{"formula": "LaBiGeN₂O₂", "sg": "#156", "case": "on the lattice of LaLuGeN2O2", "xc": "B3PW91", "calculated E_g (direct) [eV]": 2.781}
{"formula": "TiSn₃S₇Se", "sg": "#160", "case": "-2% uniaxial strain along [0001]", "xc": "hybrid DFT (HSE06)", "calculated E_g (direct) [eV]": 1.301, "strain energy per atom [meV/atom]": 2.599, "uniaxial stress (+ tensile, − compressive) [GPa]": -1.705}
{"formula": "C₁₈H₈N₄O₂", "sg": "#12", "case": "at 2 GPa", "xc": "DD-r²SCANH", "calculated E_g (direct) [eV]": 3.572}
{"formula": "Mg₂Sc₂S₃Te₂", "sg": "#164", "xc": "HSE06+D3", "calculated E_g (direct) [eV]": 2.721}
{"formula": "NaNCO", "sg": "#160", "case": "-1.2% biaxial strain in the (0001) plane", "xc": "hybrid DFT (HSE06)", "calculated E_g (direct) [eV]": 6.077}
{"formula": "SnGeS₃", "case": "free-standing 2D crystal", "xc": "SCAN", "calculated E_g (direct) [eV]": 2.376}
{"formula": "MgGaAlSe₂STe", "sg": "#1", "xc": "DFT (r2SCAN)", "calculated E_g (direct) [eV]": 2.523}
{"formula": "YSc₂Ga₃N₆", "sg": "#8", "xc": "hybrid DFT (HSE06)", "calculated E_g (direct) [eV]": 2.260}
{"formula": "Ag3Zn6Ga2BO12", "sg": "I222", "case": "+0.75% biaxial strain in the (010) plane", "xc": "hybrid DFT (HSE06)", "calculated E_g (direct) [eV]": 1.686}
{"formula": "double perovskite Sr₂CoNbO₆", "sg": "#225", "xc": "MN12-SX", "calculated E_g (direct) [eV]": 4.239}
{"formula": "TiSi₂O₆", "sg": "#5", "case": "+1.2% uniaxial strain along [010]", "xc": "hybrid DFT (HSE06)", "calculated E_g (direct) [eV]": 6.096}
{"formula": "ScTaN₂O", "sg": "#99", "xc": "hybrid DFT (HSE06)", "calculated E_g (direct) [eV]": 2.712}
{"formula": "NaTe", "sg": "#55", "xc": "B3LYP", "calculated E_g (direct) [eV]": 1.268}
{"formula": "SrNbNO₂", "sg": "#46", "case": "at 15 GPa", "xc": "rMS-RPBEl", "calculated E_g (direct) [eV]": 1.449, "observed": "SrNbNO2 (perovskite, I4/mcm) at ambient pressure: band gap 1.8 eV (powder, UV-vis diffuse reflectance spectroscopy)"}
{"formula": "C12H24N2S2", "sg": "P-1", "case": "at 3 GPa", "xc": "HISS", "calculated E_g (direct) [eV]": 3.298, "directionally averaged hole effective mass (harmonic mean) [m_0]": 3.278}
{"formula": "Ba₂MgAs₂", "sg": "#72", "xc": "DFT (r2SCAN)", "calculated E_g (direct) [eV]": 0.978}
{"formula": "Pb7S5Se2", "sg": "C2/m", "xc": "DFT-LDA", "calculated E_g (direct) [eV]": 0.262}
{"formula": "C3H3N7S3", "sg": "P-1", "case": "at 3 GPa", "xc": "PBEsol+D3", "calculated E_g (direct) [eV]": 0.707}
{"formula": "magnesium boron nitride", "sg": "#123", "case": "+1.5% biaxial strain in the (100) plane, other dimensions held", "xc": "DFT (PBEsol)", "remark": "doubtful: the gap is so narrow that the bands may be crossed or inverted", "calculated E_g (direct) [eV]": 0.345}
{"formula": "Cs2SnO2", "sg": "P-1", "xc": "DFT (r2SCAN)", "calculated E_g (direct) [eV]": 1.797}
{"formula": "Cd3Pb3Se2Te4", "sg": "Cm", "xc": "r²SCAN0", "calculated E_g (direct) [eV]": 2.474}
{"formula": "C₁₂H₁₀As₂Te₂", "sg": "#1", "xc": "HSE06+D3", "calculated E_g (direct) [eV]": 1.817, "directionally averaged hole effective mass (harmonic mean) [m_0]": 0.887}
{"formula": "BaLuAgS₃", "sg": "#63", "case": "+0.5% biaxial strain in the (001) plane", "xc": "DFT (PBEsol)", "calculated E_g (direct) [eV]": 1.748}
{"formula": "LuRbO₂", "sg": "#166", "case": "on the lattice of LuAuO2", "xc": "hybrid DFT (HSE06)", "calculated E_g (direct) [eV]": 1.530}